Computed values

α-LiBO2 by SevenNet-l3i5 (machine-learned potential) -> atomic volume 10.0 Å³ per atom; vs experimental value: volume = 9.26 Å³/atom (diffraction)
tetragonal RbWN2F [P4/mmm] by PBE -> atomic volume 14.0 Å³ per atom